CsCu₂BiCl₆ in R3̄ (-3% [0001] uniaxial strain) was studied in GGA-PBEsol, where its atomic volume equals 32.1 Å³/atom. Within GGA-PBEsol, Ga₄AlAs₃Sb₂ in R3m is found to have an atomic volume of 25.0 Å³/atom. Within HSE, Mg₃MoP₄ in Pmn2₁ (+1% [100] uniaxial strain) is found to have an atomic volume of 23.6 Å³/atom. In experiments on unstrained CuGaSe2 (I-42d), the volume is 21.76 Å³/atom (293 K, diffraction). Within HSE, chalcopyrite CuGaSe₂ (+1% (100) biaxial strain) is found to have an atomic volume of 22.4 Å³/atom.